Calculated properties

Measurements on LaScO3 (Pnma) find a band gap of 6.0 eV (onset of optical conductivity). Calculations on orthorhombic LaScO3 (space group Pnma) with DFT (LDA) yield a theoretical band gap of 3.83 eV. Measurements on unstrained CeCuGe (P63/mmc) find a volume of 21.15 Å³/atom (diffraction). With DFT-HSE06, we obtain for CeCuGe (space group P63/mmc) (-1.6% biaxial strain in the (0001) plane) a volume of 21.1 Å³/atom. With DFT-r2SCAN, we obtain for half-Heusler TiIrAs a volume of 17.2 Å³/atom. Calculations on ZrWTiN2 (space group Cc) with DFT-PBEsol yield an elastic Debye temperature of 549.5 K. With MACE-MPA-0 (machine-learned potential), we obtain for Sc2NiAl (space group P4/mmm) (remark: without LO-TO splitting) a highest zone-center phonon of 252 cm-1. With PET-OMAD-S (machine-learned potential), we obtain for Ca2Sn3O8 (space group C2/m) (+2% uniaxial strain along [010], other dimensions held) an energy relative to the unstrained cell of 3.606 meV/atom and a uniaxial stress, positive in tension of 4.053 GPa. With MS-B86bl, we obtain for CuO (space group F-43m) (+2.4% uniaxial strain along [110], other dimensions held) a theoretical band gap of 0.00 eV. With r2SCAN+rVV10, we obtain for TiW2O8 (space group P-3m1) a formation energy of -2.52 eV/atom. Calculations on Nb4Rh4Sn3Sb (space group P-43m) (on the lattice of Nb4Rh4Bi3Sb) with DFT-r2SCAN yield a mean distance to the nearest neighbour of 2.712 Å and a mean distance from the Sn site to its 4 nearest neighbours of 2.731 Å. Calculations on ZrRh2Pd (space group P4/mmm) with PET-OMAD-S (machine-learned potential) yield an elastic constant C44 of 121.8 GPa, a Poisson's ratio (Hill average) of 0.291, a longitudinal speed of sound in a polycrystal of 5.480 km/s, a transverse speed of sound in a polycrystal of 2.976 km/s and an elastic Debye temperature of 400.3 K. With SevenNet-0 (machine-learned potential), we obtain for Rb2MgO2 (space group Ibam) a bulk modulus of 32 GPa. With GFN1-xTB (tight binding), we obtain for Pb5Se4Te (space group C2/m) (+1.5% uniaxial strain along [001], other dimensions held) an energy relative to the unstrained cell of 2.251 meV/atom and a uniaxial stress, positive in tension of 1.780 GPa. With DFT-r2SCAN, we obtain for CaRu2Ga3 (space group P6/mmm) a formation energy of -0.39 eV/atom. Calculations on LaPt2Al2 (space group P4/mmm) with DFT-PBEsol yield a resistivity at 300 K of 21.7 μΩ cm. Calculations on MgAuP (space group P4/nmm) with PET-OMAD-S (machine-learned potential) yield a lowest optical phonon at the zone centre (negative if imaginary) of -66.58 cm⁻¹. Calculations on Rb2Cd2F4BrCl (space group I4mm) (at 1 GPa) with DFT-HSE06 yield a theoretical band gap of 4.69 eV.